Computed values

stishovite (silica) by PBE → mean atomic volume 8.0 Å3/atom [experimental value: volume = 7.77 Å³/atom (300 K, diffraction)]
ordered Al<sub>0.25</sub>Ga<sub>0.75</sub>P in P-43m, no. 215 by PBEsol → G<sub>Hill</sub> 51.00 GPa, polycrystalline Young's modulus (Hill) 127.6 GPa, max. Γ phonon freq. (computed cell) 429.9 cm^-1, ΔH<sub>mix</sub> relative to GaP (F-43m) and AlP (F-43m) 3.146 meV/atom, Poisson's ratio (Hill) 0.251, theoretical Vickers hardness (H<sub>v</sub>, empirical model) 7.701 GPa
Ti<sub>2</sub>MoRu in P4/mmm, no. 123 by PET-MAD-S 1.6 (machine-learned potential) (remark: without LO-TO splitting) → maximum zone-center phonon frequency (no LO-TO splitting) 323 cm^-1
MoWN2 in P-6m2 by PET-OMat-S (machine-learned potential) → heat of formation -0.31 eV atom⁻¹